DFT results

[SCAN] Ga2In2S3Se (#8), nanosheet, 1L (remark: doubtful): EA = 4.2 eV
[HISS] Sc2CoNiGa10 (P4/mmm), neutral Ga-on-Sc antisite, 28-atom cell: near-Fermi-level density of states (DOS, window half-width ≈ 0.4 eV) = 0.260 states/eV per atom
[optB86b-vdW] β-vanadium pentoxide, Br on the O site (site 5 of 5), substituted fraction x = 1/20 (remark: doubtful: the moment doesn't fit the electron count, so bands are partly filled on this k-mesh): total magnetic moment per cell = 0.779 μ_B, highest spin magnetic moment among all atomic sites = 0.233 μ_B
[r²SCAN] Ni10Co2FeMn3 (#69), vanadium on the Mn site (site 1 of 2), substituted fraction x = 1/6 (remark: doubtful): near-Fermi-level density of states (DOS, window half-width ≈ 0.4 eV) = 0.599 states/eV per atom, spin polarization P close to the Fermi level = -29.61 %, total magnetic moment per cell = 40.58 μ_B, highest spin magnetic moment among all atomic sites = 3.600 μ_B
[r²SCAN] MgBaAsF (#129), Ge on the As site, substituted fraction x = 1/8: substitution energy = 2.4 eV
[r²SCAN50] Sb2Se2Te (#166): calculated width of the largest electronic gap close to E_F = 2.441 eV, calculated E_LUMO − E_HOMO = 2.441 eV
[r²SCAN+SOC] Rh2TiGe (#139): V/N = 14 Å³ per atom
[rev-vdW-DF2] Pd6CuGa (P4/mmm), neutral Cu-on-Pd antisite (site 1 of 2), 32-atom cell: near-Fermi-level density of states (DOS, window half-width ≈ 0.4 eV) = 0.881 states/eV per atom
[vdW-DF-cx] Hf5Si3 (P-31m), Ba substituting for Hf (15-fold site), 1 in 30: near-Fermi-level density of states (DOS, window half-width ≈ 0.4 eV) = 0.537 states/eV per atom
[HSE] Ni4Rh (#139) (remark: doubtful: the run may have ended in a false, metastable or unconverged electronic or spin state): near-Fermi-level density of states (DOS, window half-width ≈ 0.2 eV) = 0.445 states/eV per atom, spin polarization P close to the Fermi level = -46.98 %, highest spin magnetic moment among all atomic sites = 1.084 μ_B
[GGA-PBEsol] Pb4SSe3 (Imm2): lattice parameter a = 6.055 Å, b-axis lattice constant = 12.11 Å, lattice constant c = 6.061 Å
[PBEsol+DMFT] Co2TaB4 (#71): largest paramagnetic-state d-shell local moment at long times = 0.101 μ_B, maximum instantaneous local moment of a d shell = 1.413 μ_B
[PBEsol+DMFT] VPd5As (P4/mmm): largest paramagnetic-state d-shell local moment at long times = 2.336 μ_B, maximum instantaneous local moment of a d shell = 2.742 μ_B
[HSE] SrZnO2 (strontium zinc oxide) (#166): calculated energy gap = 3.8 eV [experiment: SrZnO2 (Pnma): band gap 3.95 eV (nanostructure, optical absorption edge)]
[GGA-PBEsol] AgErTe2(100) slab (#113), 3.5 Å thick film (remark: doubtful): near-Fermi-level density of states (DOS, window half-width ≈ 0.2 eV) = 1.764 states/eV per atom
[r²SCAN+rVV10] CrNaF6(001) slab (#225), 12.2 Å thick film: spin polarization P close to the Fermi level = 100 %, highest spin magnetic moment among all atomic sites = 0.993 μ_B
[GGA-PBEsol] ZrBa2Li2S5 (#12): ΔE_f = -1.8 eV/atom
[optB88-vdW] orthorhombic silver indium selenide (remark: doubtful: it includes the strain energy of another functional's geometry): ΔE_f = -0.4 eV/atom [experiment: AgInSe2 (I-42d): formation enthalpy -241.8 kJ/mol]
[HSEsol] La2Si2O7 (lanthanum disilicate) (#1), N on the O site (site 11 of 14), substituted fraction x = 1/28: calculated width of the largest electronic gap close to E_F = 2.817 eV, calculated E_LUMO − E_HOMO = 2.670 eV, total magnetic moment per cell = 1 μ_B, highest spin magnetic moment among all atomic sites = 0.586 μ_B
[LAK] RbCdInI6 (P312) (remark: doubtful: it includes the strain energy of another functional's geometry): ΔE_f = -1.1 eV/atom
[r²SCAN] La2YCu3O6 (C2/m), (110) surface, 7.2 Å film (remark: doubtful: it includes the strain energy of another functional's geometry): specific surface energy = 0.8 J/m2
[rev-vdW-DF2] Ag8Y(110) slab (#139), 6.2 Å thick film (remark: doubtful: it includes the strain energy of another functional's geometry): specific surface energy = 1.0 J/m2
[r²SCAN] Sc4Y5Mg (#123), neutral interstitial Mg, 40 atoms/cell: near-Fermi-level density of states (DOS, window half-width ≈ 0.4 eV) = 1.327 states/eV per atom
[HSE] La2Pt4ZnGa3 (P-4m2): near-Fermi-level density of states (DOS, window half-width ≈ 0.4 eV) = 0.550 states/eV per atom